DFT results

## AlGaN2 (No. 156)
DFT (r2SCAN) results
remark: doubtful: it includes the strain energy of another functional's geometry
energy relative to the Cm structure: 3.21 meV/atom

## BiVS4 (P-6m2), +2.4% uniaxial strain along [1-100]
PBE+D3(BJ) results
lattice constant a: 3.474 Å
lattice constant c: 11.66 Å
density: 5.362 g/cm³
mean distance to the nearest neighbour: 2.566 Å
shortest distance from S to its first shell of neighbours: 2.420 Å
longest distance from S to its first shell of neighbours: 2.721 Å

## MnBaSb2 (No. 139), -1.2% biaxial strain in the (001) plane
DFT (PBE) results
remark: not the ground state
computed band gap: 0.00 eV

## Ni3PtCo3W (No. 115), +2% uniaxial strain along [110]
DFT (r2SCAN) results
volume: 12.0 Å³ per atom

## TaNb3Bi4 (C2)
DFT (LDA) results
remark: doubtful: it includes the strain energy of another functional's geometry
formation energy: 0.27 eV per atom

## ZrNbCN (No. 123), -1.5% uniaxial strain along [100]
MACE-MPA-0 (machine-learned potential) results
energy relative to the unstrained cell: 3.071 meV/atom
uniaxial stress, positive in tension: -5.598 GPa

## PtSn2Se6 (No. 164), -1.2% uniaxial strain along [11-20]
PBE+D3(BJ) results
mean transverse strain: 0.450 %

## HgCd2MgS4 (No. 156)
DFT (r2SCAN) results
volume: 24.9 Å³ per atom

## cubic NbN
DFT (PBE) results
mean Fermi velocity: 8.585 10⁵ m/s

## TaLaO4 (No. 65)
DFT (PBE) results
volume: 15.0 Å³ per atom
measured: TaLaO4 (Cmc21): volume = 13.63 Å³/atom (diffraction)

## In4TeSe2S (No. 156)
PBE+D3(BJ) results
mean distance to the nearest neighbour: 2.681 Å
lattice constant a: 4.076 Å
lattice constant c: 16.60 Å
mean distance from the In site to its 4 nearest neighbours: 2.711 Å

## Co2KSe2 (No. 139), at 1.5 GPa
RPBE results
remark: doubtful: it relaxed to a cell whose proportions differ from the given one's by over 8%
magnetic moment: 0.95 μB per atom

## GaB2N2P (No. 156)
DFT (PBEsol) results
electron effective mass: 0.42 electron masses

## PbSi3C4 (No. 8)
PW91 results
hole mass (harmonic mean over directions): 0.632 m_e

## HfSSe (No. 160)
HSE06@PBE results
computed band gap: 1.09 eV

## Mo2Se3Te (No. 156), +2.4% biaxial strain in the (0001) plane
PBE+D3(BJ) results
lowest optical phonon at the zone centre (negative if imaginary): 29.71 cm⁻¹